| compound | symmetry | case | theory | remark | result | measured |
|---|---|---|---|---|---|---|
| Te3MoO12 | No. 83 | - | GGA-PBE | - | cell volume per atom 13.4 Å^3/atom | - |
| Cd2SSe | P3m1 | - | LDA | - | cell volume per atom 25.7 Å^3/atom | - |
| PbZrO3 | No. 87 | - | MACE-MPA-0 (machine-learned potential) | - | cell volume per atom 18.2 Å^3/atom | PbZrO3 (Pbam): volume = 14.25 Å³/atom (300 K, diffraction) |
| CdSn2O3 | No. 12 | -2.4% strain applied along the [010] axis | GGA-PBE | - | calculated VBM–CBM gap 1.06 eV | - |
| HfMoSi2C4 | No. 156 | -3% isotropic strain within the (0001) plane | GGA-PBE | doubtful | average DOS within approximately ±0.2 eV of the Fermi level 0.264 states/eV per atom | - |
| Zr3TaSe8 | P2/m | - | PBE+D3(BJ) | - | cell volume per atom 23.2 Å^3/atom | - |
| La3Au3As4 | No. 220 | - | MS2 | doubtful: it includes the strain energy of another functional's geometry | E_f -0.98 eV per atom | - |
| SnSiC2 | No. 160 | - | SevenNet-0 (machine-learned potential) | - | E_f 0.41 eV per atom | - |
| CuSn3O4 | - | sheet | GGA-PBEsol | doubtful | work function φ 4.78 eV | - |
| MgGeN2 | No. 156 | - | GGA-PBE | - | a-axis lattice constant 3.243 Å; c lattice constant 5.406 Å; D_calc 4.213 g cm⁻³; average nearest-neighbour interatomic distance 1.892 Å | MgGeN2 (Pna21): density = 4.41 g/cm³ (X-ray density, X-ray powder diffraction) |
| SiGe | R-3m | -1% biaxial strain in the (0001) plane | HSE06 | - | calculated VBM–CBM gap 0.94 eV | Si0.5Ge0.5 (alloy, amorphous): optical gap = 1.43 eV (film, hydrogenated a-Si,Ge:H, about 50 at.% Ge, magnetron sputtered, Tauc plot) |
| KLiH2Te2 | No. 6 | - | GGA-PBE | - | cell volume per atom 28.9 Å^3/atom | - |
| In2GaAsSb2 | No. 156 | - | GGA-PBE | - | cell volume per atom 32.0 Å^3/atom | - |
| CuBr2 | No. 12 | at a pressure of 3 GPa | LDA | - | average DOS within approximately ±0.2 eV of the Fermi level 0.925 states/eV per atom; average v_F 2.883 10⁵ m/s | - |
| MgZnTe2 | P3m1 | +1.5% biaxial strain in the (11-20) plane | GGA-PBEsol | - | cell volume per atom 31.1 Å^3/atom | - |
| In5P4As | No. 82 | at a pressure of 6 GPa | GGA-PBE | - | a-axis lattice constant 9.209 Å; c lattice constant 5.825 Å; D_calc 5.197 g cm⁻³; average nearest-neighbour interatomic distance 2.513 Å; shortest bond length from In to its first coordination sphere 2.505 Å; longest In bond length in the first coordination shell 2.583 Å | - |
| In2SeS | - | sheet | GGA-PBEsol | doubtful | E_vac − E_CBM 4.54 eV | - |
| Ta4BC | I422 | +4.5% shear strain between [001] and [100] | GGA-PBE | - | average DOS within approximately ±0.2 eV of the Fermi level 0.506 states/eV per atom; energy difference ΔE with respect to the unstrained lattice 12.50 meV/atom; shearing stress 6.727 GPa | - |
| Al2B2N3P | No. 25 | - | r²SCAN | doubtful: it includes the strain energy of another functional's geometry | E_f -0.26 eV per atom | - |
| Hf4W3 | Imm2 | - | GGA-PBE | - | average DOS within approximately ±0.2 eV of the Fermi level 1.113 states/eV per atom | - |
| Ta5RuN6 | No. 146 | at a pressure of 6 GPa | PET-OMAD-S (machine-learned potential) | - | cell volume per atom 12.6 Å^3/atom | - |
| HfTiO4 | No. 31 | +1.12% shear, axes [001] and [010] | GGA-PBE | - | electron effective mass m* 1.09 m₀ | - |
| RuNbN2 | No. 123 | at a pressure of 12 GPa | PET-MAD-S 1.6 (machine-learned potential) | without LO-TO splitting | highest phonon wavenumber at q = 0 (without LO–TO splitting) 460 cm⁻¹ | - |
| YSc3InN5 | No. 160 | - | r²SCAN | without LO-TO splitting | highest phonon wavenumber at q = 0 (without LO–TO splitting) 638 cm⁻¹ | - |